Computed values

Crystal; Symmetry; Theory; V/N [Å³/atom]; expt.
wurtzite BP; P63mc; PET-OMAD-S (machine-learned potential); 11.6; BP (F-43m): volume 11.77 Å³/atom (diffraction)